Computed values

Within MACE-MPA-0 (machine-learned potential), vanadium tantalum niobium carbide (VTaNbC3) [I4mm, tetragonal] is found to have a Hill shear modulus of 190.9 GPa, a Young's modulus (Voigt–Reuss–Hill average) of 477.1 GPa, a single-crystal elastic constant C11 of 585.8 GPa, a single-crystal elastic constant C12 of 254.1 GPa, a single-crystal elastic constant C13 of 141.8 GPa and a single-crystal elastic constant C33 of 612.7 GPa.
Experimentally, unstrained ZnO (wurtzite, P63mc) has an electron mass of 0.27 m_e. ZnO [F-43m] (-1.2% uniaxial strain along [110]) was studied in PBEsol, where its average electron effective mass equals 0.12 m0.
In the lab, CaS (Fm-3m) shows a volume of 23.03 Å³/atom (diffraction). Within PET-OMAD-S+D3(BJ) (machine-learned potential), rock-salt calcium monosulfide [Fm-3m, cubic] is found to have an atomic volume of 21.4 Å³ per atom.
W2IrCu intermetallic [Pmm2, orthorhombic] was studied in PBEsol, where its E_form equals 0.00 eV/atom.
Within SevenNet-l3i5 (machine-learned potential), YSn3 intermetallic [Pm-3m, cubic] (at the lattice parameters of YIn3) (remark: without LO-TO splitting) is found to have an ω_max(Γ) of 116 1/cm.
ZnSiO3 [R-3c] was studied in GW (G0W0@PBEsol), where its calculated band gap equals 4.59 eV.
In experiments on unstrained ZnS (2H, P63mc), the band gap is 3.91 eV (2 K, gap at Gamma). Within HSE03, wurtzite ZnS [P63mc] (+1.6% biaxial strain in the (0001) plane) is found to have a calculated Eg^dir of 3.240 eV.
Measurements on Al (Fm-3m) at ambient pressure find a volume of 16.60 Å³/atom (diffraction). Al (aluminium) (pressure: 20 GPa) was studied in r²SCAN, where its atomic volume equals 13.6 Å³ per atom.
Within PBEsol, aluminum molybdenum carbide (AlMoC2) [P-6m2, hexagonal] (at the lattice parameters of AlNbC2) (remark: doubtful) is found to have an electron-phonon interaction constant lambda of 0.837.
Experiment gives TiN (Fm-3m) at ambient pressure a volume of 9.51 Å³/atom (diffraction). TiN (titanium(III) nitride) (pressure: 3 GPa) was studied in SevenNet-0 (machine-learned potential), where its atomic volume equals 9.5 Å³ per atom.
Within r²SCAN+rVV10, silver aluminum indium telluride (Ag2AlInTe4) [I-4, tetragonal] is found to have a harmonic mean of the directional hole effective masses of 0.256 m0.
tetragonal rutile tin(IV) oxide ((001) plane strained biaxially by +3%) was studied in PET-MAD-S 1.6 (machine-learned potential), where its strain energy per atom equals 19.86 meV per atom and its average of the two in-plane principal stresses (tension taken as positive) equals 8.288 GPa.
Within PET-OMAD-S (machine-learned potential), RbLiSe [P4/nmm] (remark: without LO-TO splitting) is found to have an ω_max(Γ) of 347 1/cm.
Within HSE06, ordered Sn0.25Si0.75 [P3m1, trigonal] ((0001) plane strained biaxially by -1%) is found to have a calculated Eg^dir of 0.873 eV.
chromatite (calcium chromate(VI)) was studied in PBEsol (remark: without LO-TO splitting), where its ω_max(Γ) equals 942 1/cm.
Within PBEsol, ordered Zr0.5Hf0.5O2 [I4_1/a, tetragonal] is found to have a calculated Eg^dir of 4.243 eV.
cristobalite-type boron arsenate (pressure: 2.5 GPa) was studied in HSE06+D3(BJ), where its calculated band gap equals 6.46 eV.
Within r²SCAN, ordered TaAs0.5P0.5 [P-6m2, hexagonal] is found to have an atomic volume of 16.5 Å³ per atom.
When Ag (Fm-3m) at ambient pressure is measured, the Young's modulus is 78 GPa (approximate). When Ag (cubic, Fm-3m) at ambient pressure is measured, the C11 is 122 GPa (298 K). When Ag (fcc, Fm-3m) at ambient pressure is measured, the shear modulus is 30 GPa and the C12 is 90 GPa (single crystal). Ag (metallic silver) (pressure: 3 GPa) was studied in PBEsol, where its near-Fermi-level density of states (DOS, window half-width ≈ 0.2 eV) equals 0.260 states/eV per atom, its mean Fermi speed equals 14.23 10⁵ m/s, its Hill shear modulus equals 40.02 GPa, its Young's modulus (Voigt–Reuss–Hill average) equals 109.4 GPa, its single-crystal elastic constant C11 equals 165.6 GPa and its single-crystal elastic constant C12 equals 123.6 GPa.
Within PBEsol, NbSiAs [P4/nmm, tetragonal] ((001) plane strained biaxially by -2.4%) is found to have a (ρλ)_c of 79.12 10⁻¹⁶ Ω m², a strain energy per atom of 22.07 meV per atom and an average of the two in-plane principal stresses (tension taken as positive) of -9.671 GPa.
B2 ZnCu ((111) plane strained biaxially by -1%) was studied in r²SCAN, where its near-Fermi-level density of states (DOS, window half-width ≈ 0.2 eV) equals 0.231 states/eV per atom, its mean Fermi speed equals 13.47 10⁵ m/s, its free-carrier plasma energy averaged over all directions equals 9.953 eV, its Drude ħω_p (ab-plane component) equals 9.970 eV, its bare c-axis plasma frequency ωp,c equals 9.919 eV and its orientationally averaged ρλ figure of merit equals 7.034 10⁻¹⁶ Ω m².
hexagonal lanthanum sesquioxide [P-3m1, trigonal] (pressure: 2.5 GPa) was studied in PBEsol, where its lowest q = 0 optical phonon frequency ν_opt (minus sign if imaginary) equals 107.5 1/cm, its average κL at room temperature equals 5.697 W/(m·K), its κph(300 K) perpendicular to the c axis equals 5.643 W/(m·K), its lattice contribution to the c-axis thermal conductivity at room temperature equals 5.804 W/(m·K) and its average lattice thermal conductivity of the isotopically pure crystal at room temperature equals 5.698 W/(m·K).
In experiments on unstrained AlN (P63mc), the volume is 10.43 Å³/atom (diffraction). Within PET-MAD-S 1.6+D3(BJ) (machine-learned potential), wurtzite AlN [P63mc] (-1% biaxial strain in the (0001) plane) is found to have an atomic volume of 10.2 Å³ per atom.
Au2CuAl intermetallic [I-4m2, tetragonal] was studied in EAM (force field) (remark: doubtful: it relaxed to a cell whose proportions differ from the given one's by over 8%), where its lowest q = 0 optical phonon frequency ν_opt (minus sign if imaginary) equals 94.75 1/cm.
When Si (4-layer polytype, P63/mmc) at ambient pressure is measured, the band gap is 1.2 eV (optical transmission). hexagonal diamond Si [P63/mmc] (at 2 GPa) was studied in HSE06, where its calculated band gap equals 0.94 eV.
Experimentally, MoB2 (phase not stated) has a Debye temperature of 534 K (calorimetric, low temperature, acoustic modes only convention, low-temperature heat capacity). α-molybdenum diboride was studied in PBEsol, where its Debye temperature derived from elastic moduli equals 766.5 K.
As measured, unstrained Sb (R-3m) has a volume of 29.99 Å³/atom (78 K, diffraction). rhombohedral Sb [R-3m] (+1% biaxial strain in the (10-10) plane) was studied in PBEsol, where its atomic volume equals 30.2 Å³ per atom.
AuAl2 (gold dialuminide) [Fm-3m, cubic] (at the lattice parameters of AuIn2) was studied in revTPSS, where its near-Fermi-level density of states (DOS, window half-width ≈ 0.2 eV) equals 0.367 states/eV per atom and its mean Fermi speed equals 10.24 10⁵ m/s.
Within PBE, CsCl-type nickel monoaluminide is found to have a near-Fermi-level density of states (DOS, window half-width ≈ 0.2 eV) of 0.432 states/eV per atom and a mean Fermi speed of 6.806 10⁵ m/s.
strontium magnesium oxide (Sr3MgO4) [Pm-3m, cubic] was studied in r²SCAN, where its K0 equals 102 GPa.
Within PW91, β-LiAl [Fd-3m] (-3% uniaxial strain along [111]) (remark: doubtful) is found to have a Drude ħω_p (ab-plane component) of 3.359 eV.
Within PET-OMat-S (machine-learned potential), wurtzite GaN [P63mc] (-3% uniaxial strain along [0001], other dimensions held) is found to have a strain energy per atom of 12.56 meV per atom and a uniaxial stress σ (positive in tension) of -11.37 GPa.